According to DFT-r2SCAN, Si_W (q = 0) in tungsten molybdenum silicide (W2MoSi6) (No. 21) (36-atom supercell) has a mean outward shift of the defect site's first shell of neighbours of -0.021 Å and a largest shift of a host atom of 0.113 Å.
At the PET-MAD-S 1.6 (machine-learned potential) level, beta-PdCu shows a volume of 13.2 Å³ per atom. Measurements on PdCu (Pm-3m) find a volume of 13.34 Å³/atom (diffraction).
At the rev-vdW-DF2 level, a nanosheet of platinum sulfide (PtS2) (No. 164) (1L) shows a mean electron effective mass of 0.39 electron masses.
According to DFT-PBEsol, lime (CaO) has a mean electronic relative permittivity of 3.857, a long-wavelength refractive index (mean over directions) of 1.964 and a birefringence (extraordinary less ordinary index) of 0.000. As measured, it has an electronic permittivity of 3.28 (square of refractive index, labelled sodium D line) and a refractive index of 1.83 (cubic, at 589 nm, light microscopy).
At the optB88-vdW level, a (110)-oriented surface of iron nickel sulfide (FeNiS4) (No. 10) (film 8.1 angstroms in thickness) (remark: doubtful) shows a density of states within about 0.2 eV of the Fermi level of 0.548 states/eV per atom.
At the PBE+D3(BJ) level, the (11-20) surface of CdZn3S4 (P3m1) (9.8 Å film) shows a calculated band gap of 2.43 eV. Measurements on Cd0.25Zn0.75S (alloy, P63mc) find a band gap of 3.2 eV (film, optical absorption).
According to DFT-HSE06, SnSi5C6 (No. 156) has a calculated widest gap near the Fermi level of 1.562 eV and a calculated gap between filled and empty levels of 1.562 eV.
According to PBE0@PBE, indium aluminum nitride (InAlN2) (No. 156) has a calculated smallest direct gap of 2.788 eV. Experiment gives Al0.5In0.5N (alloy, wurtzite, P63mc) an optical gap of 2.56 eV (film, sputtered on sapphire, degenerate n-type 10^20-10^21 cm-3, Burstein-Moss shifted).
At the DFT-PBEsol level, Ga substituting for Sn in Heusler TiFe2Sn (Fm-3m) (1 in 8) shows a lattice constant a of 5.933 Å, a mean distance from the doped site to its 8 nearest neighbours of 2.519 Å and a change in volume per atom of -1.297 %.
According to rSCAN, a (001)-oriented surface of indium chloride (InCl) (No. 63) (film 13.4 angstroms in thickness) (remark: doubtful: it includes the strain energy of another functional's geometry) has a surface energy of 0.13 J/m².
According to PBE+D3(BJ), a nanosheet of gallium sulfide (GaS) (No. 160) (1L) has an ionization potential of 6.31 eV. When GaS (P63/mmc) is measured, the ionisation energy is 6.5 eV.
According to DFT-PBEsol, CSi2 (No. 70) has a density of states within about 0.4 eV of the Fermi level of 0.220 states/eV per atom.